Simulation summary

Crystal & Space group & Case & Method & Remark & Result & experimental value \\
\hline
ScInN2 & R-3m & (0001) in-plane biaxial strain of -2.4% & GGA-PBEsol & - & volume 11.4 Å³/atom & - \\
pyrochroite H2MnO2 & - & - & rev-vdW-DF2 & not the ground state & largest spin moment on one atom 4.501 μB & ordered moment 4.9 μB (trigonal, for Mn, 4.2 K) \\
TaCSi & P3212 & - & r²SCAN & - & density of states within about 0.2 eV of the Fermi level 0.321 states/eV per atom & - \\
B6AlP7 & R3m & - & PET-MAD-S 1.6 (machine-learned potential) & without LO-TO splitting & top optical phonon 791 cm-1 & - \\
ScLuSe3 & R-3c & - & GGA-PBE & - & volume 27.2 Å³/atom & - \\
Al5P3Sb2 & R3m & - & MACE-MPA-0 (machine-learned potential) & - & energy of formation -0.37 eV/atom & - \\
tantalum diarsenide & C2/m & (010) in-plane biaxial strain of -0.8% & GGA-PBEsol & - & lowest optical phonon at the zone centre (negative if imaginary) 122.5 cm⁻¹ & - \\
SrPd2AsBi & I4mm & lattice parameters set to SrPd2AsSb values & LDA & - & density of states within about 0.2 eV of the Fermi level 0.392 states/eV per atom & - \\
TaVSe5 & I4mm & - & GGA-PBE & doubtful: it includes the strain energy of another functional's geometry & energy of formation -0.23 eV/atom & - \\
ScCoO3 & R-3c & - & GGA-PBEsol & doubtful & mean electron mass 3.50 m_e & - \\
AlBN2 & P3m1 & +3% biaxial strain parallel to (0001), zero out-of-plane strain & GLLB-SC & - & theoretical band gap 6.07 eV & - \\
Zn4S3Se & P3m1 & +0.5% biaxial strain in the (11-20) plane & CHGNet 0.3.0 (machine-learned potential) & - & energy relative to the unstrained cell 0.269 meV/atom; mean in-plane stress, positive in tension 0.382 GPa & - \\
WMoSeTe3 & P3m1 & +0.5% biaxial strain in the (0001) plane & rev-vdW-DF2 & - & lattice constant a 3.494 Å; lattice constant c 13.78 Å; density 8.453 g/cm³; mean distance to the nearest neighbour 2.678 Å; shortest distance from Se to its first shell of neighbours 2.574 Å; longest distance from Se to its first shell of neighbours 2.574 Å & - \\
H2CdO2 & - & 2D form & GGA-PBEsol & - & theoretical smallest direct gap 2.220 eV & - \\
FePtNi6 & P4/mmm & - & GGA-PBEsol & - & net moment 0.83 μB/atom & - \\
CuAu-ordered InGaP2 & P-4m2 & +1.5% uniaxial strain along [110], other dimensions held & GFN1-xTB (tight binding) & without LO-TO splitting & top optical phonon 328 cm-1 & unstrained InGaP2 (alloy, F-43m): highest zone-centre phonon 372 cm⁻¹ (infrared transmission) \\
CsSbNb2O7 & P4/mmm & - & MACE-MPA-0 (machine-learned potential) & - & volume 16.2 Å³/atom & - \\
Hf2SiN4 & R3m & - & GLLB-SC & doubtful & hole mass (harmonic mean over directions) 0.822 m_e & - \\
iron platinum & Pm-3m & - & GGA-PBEsol & not the ground state & net moment 1.69 μB/atom & FePt (L1_0, P4/mmm): saturation moment per atom 1.7 μB (approximate value, magnetometry) \\
LiFe2ZnAs2 & P4mm & [001] axis strained uniaxially by -1% & GGA-PBEsol & - & density of states within about 0.2 eV of the Fermi level 0.536 states/eV per atom; energy relative to the unstrained cell 0.483 meV/atom; uniaxial stress, positive in tension -1.673 GPa & - \\
MoReS2Te2 & Imm2 & - & r²SCAN & - & density of states within about 0.4 eV of the Fermi level 0.377 states/eV per atom & - \\
wurtzite magnesium monoxide & - & - & GGA-PBE & without LO-TO splitting & top optical phonon 522 cm-1 & MgO (rocksalt, Fm-3m): highest zone-centre phonon 401 cm⁻¹ (powder, IR absorption) \\
EuGd2Se4 & I-42d & - & PBE+U & - & energy of formation -2.16 eV/atom & - \\
tantalum monoarsenide & Fm-3m & - & PET-OMat-S (machine-learned potential) & - & bulk modulus 153 GPa & - \\